Calculated properties

When Aurivillius-phase SrBi2Nb2O9 [Cmc21] is calculated with vdW-DF-cx, the volume is 13.6 Å³ per atom. When it is measured, the volume is 13.53 Å³/atom (diffraction). We ran PBE+D3 on CsCl-type TmCd [Pm-3m] and found that its bulk modulus is 67 GPa. When orthorhombic CuSe3Br [Pmna] is calculated with LAK, the lattice constant a is 14.606 Å, the lattice constant b is 5.007 Å and the lattice constant c is 7.633 Å. In the lab, it shows a = 14.363, b = 4.488, c = 7.696 Å (diffraction, on the paper's own axes). When Ca3Cr2Si3O12 garnet is calculated with HSE06+D3, the elastic constant C33 is 325 GPa, the elastic constant C44 is 89.6 GPa and the elastic constant C66 is 89.6 GPa. Experimentally, it has a C44 of 84 GPa (uvarovite, garnet, single crystal, 298 K). When hexagonal Ba3NiSb2O9 [P63mc] is calculated with revPBE, the lattice constant a is 5.912 Å and the lattice constant c is 14.633 Å. When Ba3NiSb2O9 (P63mc) is measured, a = 5.837, c = 14.392 Å (diffraction). We ran RPBE on fluorite-type AuIn2 and found that its longitudinal speed of sound is 2.73 km/s, its transverse speed of sound is 1.35 km/s and its Debye temperature is 153 K. In the lab, it shows a Debye temperature of 187 K (CaF2 type, calorimetric, from 1.4-4.2 K heat capacity, low-temperature calorimetry). When α-CsCl [Pm-3m] is calculated with hybrid DFT (HSE06), the calculated band gap is 6.41 eV. Experiment gives CsCl (Pm-3m) a band gap of 8.2 eV. We ran PBE+D3 on monoclinic AgAuTe4 [P2/c] (remark: the same as without the splitting, since it is a metal in PBE+D3) and found that its highest phonon at Γ with LO-TO splitting is 167 cm⁻¹. We ran optB88-vdW on tetragonal CsAuI3 perovskite [I4/mmm] and found that its lattice constant a is 8.283 Å and its lattice constant c is 12.050 Å. Experimentally, it has a = 8.285, c = 12.085 Å (tetragonal distorted perovskite, single crystal, 298 K, single-crystal X-ray diffraction). We ran DFT (PBE) on tetragonal WSi2 [I4/mmm] and found that its volume is 13.7 Å³ per atom. Experimentally, WSi2 (I4/mmm) has a volume of 13.48 Å³/atom (diffraction). We ran BEEF-vdW on Co2VGa [Fm-3m] and found that its net magnetic moment is 0.50 μB per atom. When Co2VGa (Fm-3m) is measured, the saturation moment per atom is 0.4825 μB (L2_1 cubic full Heusler, 0 K, vibrating sample magnetometry). When zincblende BAs is calculated with rVV10, the bulk modulus is 126 GPa. In experiments on it, the bulk modulus is 148 GPa (cubic). We ran r²SCAN with independent particles and HSE06's gap on Na2SO4-V (at the r2SCAN geometry) and found that its electronic permittivity is 2.29. We ran DFT (r2SCAN) on wakefieldite (YVO4) and found that its volume is 13.3 Å³ per atom. In the lab, it shows a volume of 13.28 Å³/atom (diffraction). When Y3Sc2Al3O12 [Ia-3d] is calculated with r²SCAN0, the calculated least direct gap is 7.27 eV. Experimentally, Y3Sc2Al3O12 (Ia-3d) has a band gap of 6.0 eV (garnet, 298 K). When chalcopyrite AgGaS2 [I-42d] is calculated with DFT (PBE) (remark: the highest of several in any direction), the LO phonon at Γ is 365 cm⁻¹. When orthorhombic LaRh [Cmcm] is calculated with LAK, the lattice constant a is 4.062 Å, the lattice constant b is 11.722 Å and the lattice constant c is 4.269 Å. When Bi2WO6 [Pca21] (on the r2SCAN structure) is calculated with G0W0 and the Bethe-Salpeter equation, for the lowest exciton, which may be dark or indirect, the calculated optical gap is 3.33 eV. We ran revPBE on cubic Fe2VSn [Fm-3m] and found that its volume is 13.9 Å³ per atom. Experiment gives Fe2VSn (Fm-3m) a volume of 13.23 Å³/atom (diffraction). We ran DFT-LDA on K [Im-3m] and found that its elastic constant C33 is 5.0 GPa, its elastic constant C44 is 3.2 GPa and its elastic constant C66 is 3.2 GPa. In the lab, K (Im-3m) shows a C44 of 1.9 GPa (300 K). We ran optB86b-vdW on alunite (KAl3(SO4)2(OH)6) and found that its isotropic shear modulus is 53.8 GPa, its isotropic Young's modulus is 127 GPa, its isotropic Poisson's ratio is 0.181, its elastic constant C11 is 188 GPa, its elastic constant C12 is 48.5 GPa and its elastic constant C13 is 27.8 GPa. When Pb2O3 [P21/c] is calculated with r²SCAN+D3, the lattice constant a is 7.565 Å, the lattice constant b is 5.652 Å, the lattice constant c is 7.834 Å and the cell angle β is 113.10 degrees. When orthorhombic CsLu7Se11 [Cmce] is calculated with LAK, the lattice constant a is 16.111 Å, the lattice constant b is 14.050 Å and the lattice constant c is 19.754 Å. As measured, it has a = 15.849, b = 13.858, c = 19.509 Å (293 K, diffraction, on the paper's own axes). When chalcopyrite ZnGeP2 [I-42d] is calculated with r²SCANh, the isotropic shear modulus is 56.4 GPa, the isotropic Young's modulus is 139 GPa, the isotropic Poisson's ratio is 0.233, the elastic constant C11 is 139 GPa, the elastic constant C12 is 58.7 GPa and the elastic constant C13 is 61.4 GPa. We ran r²SCAN+D3 on orthorhombic Sr2(VO)3(SeO3)5 [Pnma] (remark: in its own antiferromagnetic order) and found that its net magnetic moment is 0.00 μB per atom. When orthorhombic SiS2 is calculated with revPBE+D3, the volume is 22.3 Å³ per atom. In experiments on it, the volume is 24.96 Å³/atom (diffraction). When scheelite CaWO4 is calculated with vdW-DF2, the isotropic shear modulus is 36.2 GPa, the isotropic Young's modulus is 93.8 GPa, the isotropic Poisson's ratio is 0.294, the elastic constant C11 is 136 GPa, the elastic constant C12 is 53.3 GPa and the elastic constant C13 is 47.5 GPa. As measured, it has a shear modulus of 37 GPa, a Young's modulus of 96 GPa, a Poisson's ratio of 0.29, a C11 of 141 GPa (scheelite, single crystal, 298 K), a C12 of 55.4 GPa (single crystal, 293 K) and a C13 of 39.2 GPa (tetragonal, single crystal, 298 K). We ran DFT-LDA on DyCuGe [P63mc] and found that its longitudinal speed of sound is 4.63 km/s, its transverse speed of sound is 2.70 km/s and its Debye temperature is 340 K. When alpha-Sb2O3 is calculated with PBE0, the calculated least direct gap is 5.36 eV. As measured, Sb2O3 (Pccn) has an optical gap of 3.32 eV (taking the transition as direct, at an unstated temperature, by diffuse reflectance, on a powder). We ran B3LYP on alpha-As2Te3 [C2/m] (remark: it relaxed far from the starting structure) and found that its lattice constant a is 27.806 Å, its lattice constant b is 4.069 Å, its lattice constant c is 11.126 Å and its cell angle β is 94.44 degrees. In experiments on As2Te3 (C2/m), a = 14.4 Å (300 K, on the paper's own axes). When chalcopyrite CuInSe2 [I-42d] is calculated with RPBE, the calculated band gap is 0.00 eV. Measurements on it find a band gap of 1.03 eV. We ran r²SCAN0 on corundum-type Co4Nb2O9 and found that its formation energy is -2.38 eV per atom.